MgHfZn(100) surface (space group P4/nmm, tetragonal), 8.0 Å film; r2SCAN+SOC (remark: doubtful: it includes the strain energy of another functional's geometry); γ_surf: 1.48 J/m2
Sc2Ga4AlInO12 (space group C2, monoclinic); LDA; calculated energy band gap: 2.64 eV
Zr2Co6B (space group Fm-3m), neutral B vacancy, 36-atom cell; r2SCAN; average outward displacement of the defect's nearest neighbors: -0.088 Å; largest displacement of a host atom: 0.088 Å
Fe2CoNiGe8 (space group Immm); r2SCAN; net spin moment: 0.12 Bohr magnetons per atom
BiGaSnTe (space group R3m, rhombohedral); vdW-DF-cx; mean density of states in a window of roughly ±0.4 eV centred on E_F: 0.113 states/eV per atom
monoclinic YNbO4; vdW-DF-cx; average volume per atom: 12.2 Å³/atom; vs observed: volume 12.36 Å³/atom (diffraction)
BaO6Cl2 (space group Fdd2), F substituting for O (site 2 of 3), 1 in 24; HSE06; lattice parameter along the a axis: 11.95 Å; unit-cell edge length b: 13.36 Å; c lattice constant: 7.998 Å; average nearest-neighbor distance at the doped site: 2.470 Å; ΔV/V (per-atom volumes): 2.179 %
KLi2AcBi2 (space group P-3m1, trigonal), Zn on the Li site, 1 in 8; MS-B86bl (remark: doubtful: it includes the strain energy of another functional's geometry); ΔE_sub: 0.93 eV
HfTiS2Se2 (space group Pm, monoclinic), nanosheet, 2 layers; r2SCAN+rVV10; conduction band minimum below the vacuum level: 5.53 eV
ZrFeCo4 (space group F-43m), neutral Fe vacancy, 24-atom cell; r2SCAN; average outward displacement of the defect's nearest neighbors: -0.007 Å; largest displacement of a host atom: 0.097 Å
MgPt2Ga (space group P63/mmc, hexagonal), neutral Mg vacancy, 32-atom cell; HSE06; mean density of states in a window of roughly ±0.4 eV centred on E_F: 0.326 states/eV per atom
YScN2 (space group C2, monoclinic), S on the N site (site 1 of 3), 1 in 24; PBEsol; ΔE_sub: 0.00 eV